Computed values

At the r2SCAN level, α-zirconium nitride iodide [#59] shows a computed smallest direct gap of 1.744 eV.
At the revPBE level, BaAl2ZrO6 [#155] (under 4 GPa pressure) shows a computed smallest direct gap of 3.049 eV.
According to RPBE, GaAlO3 [#155] has a computed smallest direct gap of 4.282 eV. Experiment gives GaAlO3 (alloy, R-3c) a band gap of 6.45 eV (film, XPS energy-loss onset).
At the B3LYP level, In2AlAs2Sb [P3m1] (at 1 GPa) (remark: doubtful: the run may have ended in a false, metastable or unconverged electronic or spin state) shows a computed smallest direct gap of 0.348 eV.